First-principles data

## BaZn2O3 (No. 71)
DD-RSH-CAM results
calculated band gap by DD-RSH-CAM: 4.35 eV

## β-NaFeO2-type lithium indium diselenide
DD-RSH-CAM results
calculated band gap by DD-RSH-CAM: 3.30 eV
observed: band gap 2.86 eV

## calcite-type indium borate
DD-RSH-CAM results
calculated band gap by DD-RSH-CAM: 6.49 eV
observed: band gap 5.4 eV (powder)

## Cd5TeS4 (Cm)
DD-RSH-CAM results
calculated band gap by DD-RSH-CAM: 1.69 eV
observed: CdS0.8Te0.2 (alloy): optical gap 2.0 eV (film, direct allowed transition, Tauc plot)